VMnAu₂ (P4mm, #99); r²SCAN; mean atomic volume: 16.2 Å^3/atom
Rb2Cu2TeS (Pmma); HSE06+D3; mean atomic volume: 24.0 Å^3/atom
Bi2Se2S (R-3m); r2SCAN+D4; mean atomic volume: 28.3 Å^3/atom
CsTaWO₆ (P4₁22, #91); r²SCAN; mean atomic volume: 15.6 Å^3/atom
Lu₃MgCo₇Ga (R3m, #160); r²SCAN; mean atomic volume: 14.8 Å^3/atom
Ca₁₆PbSi₇O₃₂ (Pm, #6); PBE0; mean atomic volume: 14.1 Å^3/atom
Sr₂MnTaO₆ (I4/m, #87); r²SCAN; mean atomic volume: 12.5 Å^3/atom
Y2Ni2O7 (Fd-3m); r²SCAN; mean atomic volume: 10.7 Å^3/atom
CsSr₆N₁₂ (I4/mmm, #139); r2SCAN+rVV10; mean atomic volume: 17.3 Å^3/atom
Zn₃Al₄O₉ (P-1, #2); HSE06; mean atomic volume: 9.5 Å^3/atom
CsAg2Te2 (Pnma); r²SCAN; mean atomic volume: 32.3 Å^3/atom
(AsF₅)₁₅(COF₄) (Cm, #8); r2SCAN+D4; mean atomic volume: 14.1 Å^3/atom
Al5O6(AsO4) (P2/m); r²SCAN; mean atomic volume: 11.2 Å^3/atom
Ba₂Nd₂Fe₄O₁₁ (Cmmm, #65); r2SCAN+U; mean atomic volume: 12.8 Å^3/atom; vs expt.: Ba2Nd2Fe4O11 (Pmna): volume = 12.74 Å³/atom (diffraction)
LiBeP (P4/nmm, #129); r2SCAN+rVV10; mean atomic volume: 12.9 Å^3/atom; vs expt.: volume = 13.15 Å³/atom (diffraction)
Li₄Sr₃Mg₂Sb₂S₄ (P-3m1, #164); r2SCAN+rVV10; mean atomic volume: 23.9 Å^3/atom